Computed values

SrBi2O6 (P-31m), on the r2SCAN structure
functional: G0W0 from PBE
calculated E_g (direct): 3.07 eV

NaH3Se2O6 (P21/c), on the r2SCAN structure
functional: r2SCANh
calculated E_g (direct): 5.73 eV
measured: optical gap = 4.9 eV (single crystal, 298 K, approximate value, optical absorption edge)

Cs2AgSbCl6 double perovskite
functional: LAK
calculated E_g (direct): 2.92 eV

CsBiGeS4 (P21/c), on the r2SCAN+rVV10 structure
functional: DD-RSH-CAM with spin-orbit coupling
calculated E_g (direct): 2.90 eV

CsCuS6 (P-1), on the r2SCAN+rVV10 structure
functional: PBEsol-1/2
calculated E_g (direct): 1.55 eV
measured: band gap = 2.2 eV

Ca12Al14O33 (I-4)
functional: DFT-HSE06
calculated E_g (direct): 3.24 eV
measured: Ca12Al14O33 (C12A7, I-43d): band gap = 7.0 eV

α-LiAlSi2O6
functional: DFT-r2SCAN
calculated E_g (direct): 6.58 eV

2H-MoSe2
functional: r2SCAN0
calculated E_g (direct): 2.59 eV
measured: smallest direct gap = 1.6 eV (2H)

Li2WO4-I
functional: DFT-HSE06
calculated E_g (direct): 6.94 eV

pyrochlore Nd2Zr2O7
functional: MS2
remark: 4f levels left out
calculated E_g (direct): 3.78 eV

spinel CdCr2Se4
functional: DFT-PBE
calculated E_g (direct): 0.49 eV
measured: band gap = 1.16 eV (20 K)

orthorhombic Sb2Se3, on the r2SCAN+rVV10 structure
functional: B3LYP
calculated E_g (direct): 1.81 eV
measured: smallest direct gap = 1.17 eV (orthorhombic, 298 K)